Simulation summary

r2SCAN predicts that Cu2HgO3 (C2/c) has an atomic volume of 14 A^3/atom. Experiment gives CuInTe2 (I-42d) a volume of 29.33 Å³/atom (diffraction). r2SCAN+rVV10 predicts that CuInTe2 (P-3m1) (spin-paired calculation) has an atomic volume of 30 A^3/atom. When Fe3Se4 (C2/m) is measured, the volume is 17.70 Å³/atom (diffraction). r2SCAN gives Fe3Se4 (C2/m) an atomic volume of 21 A^3/atom. r2SCAN gives Y4V5Ni3 (R-3m) an atomic volume of 18 A^3/atom.